Computed values

Task: estimate the SCAN+rVV10 result for Zn3As2O8 (P-1).
Answer: me* 0.32 mₑ

Q: What does r2SCAN meta-GGA give for In3GaAs3P (P4/mmm)?
A: The volume is 21.5 A^3/atom.

Task: estimate the BEEF-vdW result for Ta2VRu5 (Pbam).
Answer: DOS within ~0.4 eV of EF 0.573 states/eV per atom

Q: What does optB88-vdW give for Sc2RhGa3 (P63/mmc)?
A: The DOS within ~0.4 eV of EF is 0.661 states/eV per atom.

Q: What does SevenNet-0 (machine-learned potential) give for barium iridate (C2/c)?
A: The ΔHf is -1.60 eV atom⁻¹.

Q: What does HISS give for orthorhombic perovskite yttrium indium oxide(001) (5.5 Å film)?
A: The calculated band-gap energy is 4.09 eV.
As measured, bulk YInO3 (P63cm) has a band gap of 3.8 eV (powder, diffuse reflectance edge).

Task: estimate the HSE06+D3(BJ) result for 4Hb-tantalum diselenide.
Answer: DOS within ~0.4 eV of EF 0.452 states/eV per atom

Q: What does HSE06 hybrid DFT give for Be_Li (site 2 of 2) in hexagonal lithium peroxide (1 in 16) (remark: doubtful)?
A: The calculated largest Eg near the Fermi energy is 2.466 eV.
As measured, undoped LiO (P63/mmc) has an optical gap of 3.0 eV (powder, 295 K, UV/Vis diffuse reflectance).

Q: What does PET-OMat-S (machine-learned potential) give for the (010) surface of Cs2PdBi2 (Cmcm) (15.1 Å film)?
A: The surface energy σ is 0.09 J m-2.

Task: estimate the SevenNet-0 (machine-learned potential) result for MgLa2Cu2(101) (P4/mbm) (3.5 Å film).
Answer: surface energy σ 0.88 J m-2

Task: estimate the rev-vdW-DF2 result for Mo_Hf in HfPdCuGa (F-43m) (1 in 8).
Answer: DOS within ~0.4 eV of EF 0.326 states/eV per atom

Q: What does DFT (PBEsol) give for Ti4PtZn (P4/mmm)?
A: The elastic constant C33 is 163.1 GPa, the elastic constant C44 is 103.4 GPa, the ν (Hill average) is 0.306, the polycrystalline longitudinal sound velocity is 5.353 km/s, the transverse acoustic velocity vT in polycrystalline form is 2.833 km/s and the Debye characteristic temperature from elastic data is 377.2 K.

Q: What does optB88-vdW give for Ge2SnF8 (C2/m)?
A: The hole conductivity effective mass (directional harmonic mean) is 2.087 mₑ.

Task: estimate the MACE-MPA-0 (machine-learned potential) result for a neutral Ga vacancy (site 2 of 4) in Ga4N3P (R3m) (32-atom cell, from the pure elements).
Answer: formation energy 4.05 eV

Task: estimate the BEEF-vdW result for Ta_Hf in Hf3Si (Pm-3n) (1 in 24).
Answer: DOS within ~0.4 eV of EF 1.081 states/eV per atom

Task: estimate the HSEsol result for a neutral In-on-Ga antisite in famatinite-type In3GaAs4 (I-42m) (32-atom cell).
Answer: calculated largest Eg near the Fermi energy 0.468 eV and calculated occupied-unoccupied gap 0.468 eV
Measurements on undoped In3GaAs4 (alloy, F-43m) find a band gap of 0.57 eV (13 K, photoluminescence).

Q: What does HSE06 hybrid DFT give for Pb_Cu (site 1 of 2) in luzonite (Cu3AsS4) (1 in 15)?
A: The DOS within ~0.4 eV of EF is 0.139 states/eV per atom.

Q: What does PBEsol+DMFT give for Ca4CoNi3O4 (Fmmm)?
A: The max. long-lived d moment (PM state) is 1.151 μ_B and the largest instantaneous d-shell moment m_inst is 1.472 μ_B.

Q: What does PBEsol+DMFT give for Cr2Fe (Fmmm)?
A: The max. long-lived d moment (PM state) is 1.254 μ_B, the largest instantaneous d-shell moment m_inst is 2.088 μ_B and the quasiparticle mass enhancement is 2.595.

Task: estimate the r2SCAN meta-GGA result for Sc2TiNbGe2 (P-4m2).
Answer: lattice parameter along the a axis 3.910 Å, unit cell dimension c 7.358 Å, volumetric mass density 5.548 g/cc, mean nearest-neighbor separation 2.783 Å and average distance from Ti to its 8 nearest neighbors 2.763 Å

Task: estimate the PET-OMat-S (machine-learned potential) result for AgRh3NiPt4 (Fmm2).
Answer: isotropic shear modulus μ (Hill approximation) 76.24 GPa, VRH-averaged elastic modulus E 203.7 GPa, maximum zone-centre phonon frequency ω_max of the modelled cell 207.0 1/cm, excess enthalpy over a mechanical mixture of Fmm2 AgRh3Pt5 and Fmm2 AgRh3Ni5 -8.384 meV per atom, ν (Hill average) 0.336 and polycrystalline longitudinal sound velocity 4.443 km/s

Task: estimate the DFT (PBEsol) result for tetragonal silver indium diselenide(110) (4.3 Å film).
Answer: surface energy σ 0.30 J m-2

Q: What does r2SCAN meta-GGA give for Y6Bi5Te(010) (C2/m) (13.2 Å film)?
A: The vacuum work function is 3.69 eV.

Q: What does DFT (PBEsol) give for Nb_Se in Gd5Se2O10Br3 (C2/m) (1 in 4)?
A: The lattice parameter along the a axis is 12.26 Å, the length of lattice vector b is 5.473 Å, the unit cell dimension c is 10.13 Å, the mean distance between the dopant and its 3 nearest neighbours is 1.908 Å and the relative variation of the volume per atom is 0.853 %.